LuYO₃ [C2/m]
functional: MACE-MPA-0+D3(BJ) (machine-learned potential)
V/N: 13.0 Å³/atom

NbVP₂ [Imm2]
functional: GGA-PBE
lowest Γ-point phonon frequency excluding acoustic modes (imaginary reported as negative): 192.0 cm-1

Cu₂Al₃ [I4/mmm], (101) slab, film thickness 10.9 Å
functional: r²SCAN
mean density of states in a window of roughly ±0.2 eV centred on EF: 0.369 states/eV per atom

Ca₃SiO [Pm-3m]
functional: GGA-PBEsol
incompressibility: 68 GPa

zinc-blende Si₀.₅Ge₀.₅, (110) slab, H-terminated 3.9 Å slab
functional: GGA-PBEsol
calculated minimum direct band gap: 2.091 eV

Rb₂Sn₂O₃ [R-3m]
functional: PBE0
calculated E_gap: 2.32 eV

Zr₂CN [P4/mmm]
functional: PW91
calculated E_gap: 0.00 eV

BaSrScTaO₆ [F-43m], Pb substitutional on Sc, substituted fraction x = 1/4
functional: PW91
remark: doubtful
net magnetic moment of the simulation cell (spin only): 0.407 μ_B
highest spin moment of any atom: 0.119 μ_B

YTaO4 [I-4m2], neutral O vacancy (next to 1 Ta and 2 Y), 30-atom cell
functional: revTPSS
remark: doubtful
net magnetic moment of the simulation cell (spin only): 0.222 μ_B
highest spin moment of any atom: 0.033 μ_B

ThRhGa [P-62m], (10-10) slab, film thickness 6.1 Å
functional: r²SCAN
average nearest-neighbor distance: 2.682 Å
separation of the film's two opposite outermost atomic planes: 4.815 Å
shortest interatomic distance d_min: 2.570 Å

graphite (C) [P63/mmc], O substituting for C (site 1 of 2), under +3% of biaxial strain in the (0001) plane, 1 in 48
functional: rVV10
remark: doubtful: the cell's symmetry or starting geometry may have kept it from a lower structure
energy of substitution: 2.81 eV

Nb₃CN₂ [P-6m2], neutral vacant N site, 24-atom supercell, referenced to the pure elements
functional: GGA-PBEsol
E_f: 4.15 eV

HfZr₂CN₂ [Immm], (010) slab, film thickness 9.2 Å
functional: GGA-PBE
surface energy per unit area: 1.46 J/m²

Mo₃SeS₅ [Cm]
functional: GLLB-SC
reciprocal of the direction-averaged inverse hole effective mass: 0.761 m_0

baddeleyite-type TaNO, (001) slab, film thickness 7.7 Å
functional: GGA-PBEsol
IP: 6.96 eV

ordered ZnTe₀.₂₅Se₀.₇₅ [P-43m], P substitutional on Te, substituted fraction x = 1/4
functional: GGA-PBEsol
remark: doubtful: it includes the strain energy of another functional's geometry
energy of substitution: 1.02 eV

HgZnS2 [P3m1], (11-20) surface, 3.9 Å film
functional: HSE06@PBE
electron affinity (EA): 3.56 eV

beta-InSe [P63/mmc], sheet, 1 layer
functional: HSE06@PBE
calculated minimum direct band gap: 2.374 eV
experiment: bulk InSe (P63/mmc): band gap = 1.28 eV

Al6O [R-3m], Cl substituting for O, 12.5% Cl
functional: r²SCAN
lattice parameter a: 7.357 Å
unit-cell edge length c: 19.16 Å
doped-site bond distance d_avg, averaged over the 3 nearest neighbours: 2.707 Å
per-atom volume change ΔV/V0: -0.373 %

NaCl-type YAs, Sb substitutional on As, substituted fraction x = 1/16
functional: r²SCAN
mean density of states in a window of roughly ±0.4 eV centred on EF: 0.080 states/eV per atom

InBi [P4/nmm], (100) slab, film thickness 7.3 Å
functional: PET-OMAD-S (machine-learned potential)
surface energy per unit area: 0.42 J/m²

SrCu2Ge2 [I4/mmm]
functional: SevenNet-l3i5 (machine-learned potential)
formation energy: -0.37 eV per atom

BN [P-6m2]
functional: vdW-DF-cx
calculated E_gap: 4.15 eV
experiment: optical gap = 6.04 eV (deep-UV cryogenic micro-photoluminescence of the exciton)

TiSi₃C₄ [P3m1]
functional: GGA-PBEsol
calculated E_gap: 1.06 eV

ZrNb₂TaSi₈ [C222]
functional: r2SCAN+rVV10
mean density of states in a window of roughly ±0.4 eV centred on EF: 0.277 states/eV per atom

YLuTaNbO₈ [P2]
functional: GGA-PBE
V/N: 12.4 Å³/atom

InGaZnO₄ [R3m], (11-20) slab, film thickness 4.9 Å
functional: DFT-LDA
remark: doubtful: the cells may differ in a second way, such as a distortion that only some of them made, so their differences needn't come from the stated change
IP: 6.04 eV

TiTaRu₂ [P4/mmm], (110) slab, film thickness 6.6 Å
functional: GGA-PBEsol
mean density of states in a window of roughly ±0.2 eV centred on EF: 0.790 states/eV per atom

ordered Sr₀.₅Ca₀.₅CAs₂ [Pmmm], La substitutional on Sr, substituted fraction x = 1/4
functional: DFT-LDA
lattice parameter a: 5.336 Å
b-axis length: 5.322 Å
unit-cell edge length c: 6.851 Å
doped-site bond distance d_avg, averaged over the 2 nearest neighbours: 2.647 Å
per-atom volume change ΔV/V0: -1.101 %

NaBiHf₂O₆ [Amm2]
functional: GGA-PBEsol
V/N: 13.8 Å³/atom

GeBiSbSe₄, neutral Bi on the Sb site in a sheet, 28-atom supercell, referenced to the pure elements
functional: r²SCAN
remark: doubtful: it includes the strain energy of another functional's geometry
E_f: -0.41 eV

ferroelectric LiNbO₃ [R3c], (11-20) slab, film thickness 5.1 Å
functional: vdW-DF-cx
remark: doubtful: it includes the strain energy of another functional's geometry
surface energy per unit area: 1.22 J/m²